Computed values

Within DFT (LDA), GeBi2SeTe3 (R3m) (remark: without LO-TO splitting) is found to have a maximum zone-center phonon frequency (no LO-TO splitting) of 177 cm-1.

Within HISS, Al3BN2P2 (P-4m2) (remark: without LO-TO splitting) is found to have a maximum zone-center phonon frequency (no LO-TO splitting) of 775 cm-1.

chalcopyrite ZnSnAs2 (I-42d, no. 122) (+1% biaxial strain in (001), no Poisson relaxation) was studied in optPBE-vdW (remark: without LO-TO splitting), where its maximum zone-center phonon frequency (no LO-TO splitting) equals 213 cm-1.

Within DFT-r2SCAN, BaCdOTe (P6_3mc, no. 186) (remark: without LO-TO splitting) is found to have a maximum zone-center phonon frequency (no LO-TO splitting) of 496 cm-1.

PbCdSSe (R3m) was studied in PET-MAD-S 1.6 (machine-learned potential) (remark: without LO-TO splitting), where its maximum zone-center phonon frequency (no LO-TO splitting) equals 207 cm-1.

NbAl5 intermetallic (P6_322, no. 182) was studied in DFT-PBEsol (remark: without LO-TO splitting), where its maximum zone-center phonon frequency (no LO-TO splitting) equals 371 cm-1.

Within DFT-PBEsol, Al2CO (R-3m, no. 166) (remark: without LO-TO splitting) is found to have a maximum zone-center phonon frequency (no LO-TO splitting) of 761 cm-1.

Within BLYP+U, HfTiN2O (I4mm, no. 107) (remark: without LO-TO splitting) is found to have a maximum zone-center phonon frequency (no LO-TO splitting) of 762 cm-1.

Within r²SCAN+D3(BJ), C6Br4O6Ru2 (C2/m, no. 12) (remark: without LO-TO splitting) is found to have a maximum zone-center phonon frequency (no LO-TO splitting) of 2176 cm-1.

Within DFT-r2SCAN, monoclinic wolframite-type CuWO4 (P2/c, no. 13) (+2% biaxial strain parallel to (010)) (remark: not the ground state; without LO-TO splitting) is found to have a maximum zone-center phonon frequency (no LO-TO splitting) of 913 cm-1. Measurements on unstrained CuWO4 (P-1) find a highest zone-centre phonon of 906 cm⁻¹ (single crystal, Raman scattering).

Within DFT-PBEsol, Rb2Zn2AsSb (P-6m2, no. 187) (remark: without LO-TO splitting) is found to have a maximum zone-center phonon frequency (no LO-TO splitting) of 223 cm-1.

Within DFT-r2SCAN, CaMgIn intermetallic (P4/nmm, no. 129) (at 3 GPa) (remark: without LO-TO splitting) is found to have a maximum zone-center phonon frequency (no LO-TO splitting) of 262 cm-1.

Within DFT-PBEsol, calcium vanadium oxide (Ca2VO4) (I4/mmm, no. 139) (lattice fixed to that of Sr2VO4) (remark: without LO-TO splitting) is found to have a maximum zone-center phonon frequency (no LO-TO splitting) of 563 cm-1.

Hf2NbC3 (P-3m1) (+1.6% uniaxial strain along [0001]) was studied in DFT-r2SCAN (remark: without LO-TO splitting), where its maximum zone-center phonon frequency (no LO-TO splitting) equals 640 cm-1.

aluminum gallium nitride (AlGaN2) (R3m, no. 160) was studied in DFT-r2SCAN (remark: without LO-TO splitting), where its maximum zone-center phonon frequency (no LO-TO splitting) equals 801 cm-1.

Sc2SnO5 (Cmc21) was studied in DFT-HSE06 (remark: without LO-TO splitting), where its maximum zone-center phonon frequency (no LO-TO splitting) equals 719 cm-1.